Simulation summary

Within EAM (force field), Fe2CoNi (space group P4/mmm) (remark: doubtful: it relaxed to a cell whose proportions differ from the given one's by over 8%) is found to have a compression modulus of 157 GPa.
Within rVV10, C6H6N4O2 (space group P-1, No. 2) ((100) in-plane biaxial strain of +1%) is found to have a volume of 9.2 Å^3/atom. Measurements on unstrained C6H6N4O2 (P-1) find a volume of 9.31 Å³/atom (153 K, diffraction).
Within WC, Ru3MnNb2 (space group P4/mmm, No. 123) (remark: not the ground state) is found to have a volume of 14.9 Å^3/atom.
Ru4MoTi5 (space group P4/mmm, No. 123) (shear strain of +4.5% between the [001] and [110] directions) was studied in r2SCAN meta-GGA, where its mean distance to the closest neighbouring atom equals 2.604 Å, its d_min(Ru–first shell) equals 2.587 Å and its maximum distance from Ru to its first-shell neighbors equals 2.733 Å.
Within r2SCAN meta-GGA, AlIrCa2O6 (space group C2/m, No. 12) is found to have an enthalpy of formation of -2.49 eV per atom.
SnZnO3 (space group I4/mcm, No. 140) was studied in GAM, where its enthalpy of formation equals -1.08 eV per atom.
Within PET-OMat-S+D3(BJ) (machine-learned potential), TiZnCu2S4 (space group Pmn2_1, No. 31) is found to have a wavenumber of the lowest-lying optical phonon at the Brillouin zone centre (negative if imaginary) of 44.31 cm^-1.
BiNaCl6 (space group R-3m, No. 166) was studied in HSEsol, where its computed direct band gap equals 1.795 eV.
Within rev-vdW-DF2, ZrMo2O8 (space group P-3m1) is found to have a volume of 16.2 Å^3/atom. When ZrMo2O8 (C2/c) is measured, the volume is 13.00 Å³/atom (diffraction).
Within HSEsol, InCdAg3Au4 (space group P-1, No. 2) (ordered P-1 structure with 100% unlike-atom pairs) is found to have a DOS within ~0.4 eV of EF of 0.237 states/eV per atom.
TiS (space group P6_3/mmc, No. 194) was studied in HSE06 hybrid DFT, where its volume equals 14.4 Å^3/atom. Experimentally, it has a volume of 15.18 Å³/atom (diffraction).
Within rVV10, ReTiV2S8 (space group Pmm2, No. 25) is found to have a DOS within ~0.4 eV of EF of 0.286 states/eV per atom, a spin polarization P close to the Fermi level of 35.27 %, a Hill shear modulus of 28.59 GPa, a Young's modulus E in the Hill approximation of 72.81 GPa, a maximum local spin moment of 0.800 μB and a Poisson's ratio from the Hill-averaged bulk and shear moduli of 0.273.
Within AM05, SrCs2Te2 (space group Ibam, No. 72) (remark: doubtful: it includes the strain energy of another functional's geometry) is found to have an enthalpy of formation of -1.39 eV per atom.
NiCo2 (space group P-3m1, No. 164) (in the unit cell of Co2Pt) was studied in DFT-LDA, where its magnetic moment per atom equals 1.34 μB per atom.
CrNb5 (space group Cmmm, No. 65) ((001) in-plane biaxial strain of -1%) was studied in r2SCAN meta-GGA, where its volume equals 16.7 Å^3/atom.
Within DFT (PBEsol), PtNi3 (space group P6_3/mmc, No. 194) (in the unit cell of Ni3Fe) is found to have a mean distance to the closest neighbouring atom of 2.418 Å and a ⟨d⟩ from the Pt site to its 12 NNs of 2.475 Å.